Crystal & lab value & Theory & Heat of formation [eV/atom] \\
\hline
Heusler Cu$_{2}$NiSn & Cu2NiSn (alloy, Fm-3m): formation enthalpy -56.39 kJ/mol (298 K, tin solution drop calorimetry) & DFT-r2SCAN & 0.08 \\